Measurements on unstrained MoV2O8 (Cmm2) find a volume of 13.18 Å³/atom (diffraction). At the HSE06 level, MoV<sub>2</sub>O<sub>8</sub> (Cmm2) (+2% uniaxial strain along [001]) (remark: doubtful: it relaxed to a cell whose proportions differ from the given one's by over 8%) shows an average volume per atom of 14.5 Å3/atom.
At the PET-OMAD-S (machine-learned potential) level, CaBiN (Pmmn) shows an average volume per atom of 20.9 Å3/atom.
According to HSE06, NiNb<sub>4</sub> (Fmmm) has an average volume per atom of 16.3 Å3/atom.
At the r²SCAN level, VRuAs (F-43m) shows an average volume per atom of 15.8 Å3/atom.
At the vdW-DF-C09 level, Ni<sub>4</sub>ScMg (F-43m) shows an average volume per atom of 12.8 Å3/atom.
At the rVV10 level, Bi<sub>4</sub>SeS<sub>3</sub>Te<sub>2</sub> (Pm) shows an average volume per atom of 30.3 Å3/atom.
At the rVV10 level, PoSe<sub>2</sub> (P-1) shows an average volume per atom of 29.8 Å3/atom.
At the HISS+SOC level, SnMg<sub>4</sub>Se<sub>2</sub>Te<sub>3</sub> (R3m) (-1% biaxial strain in the (0001) plane) shows an average volume per atom of 24.7 Å3/atom.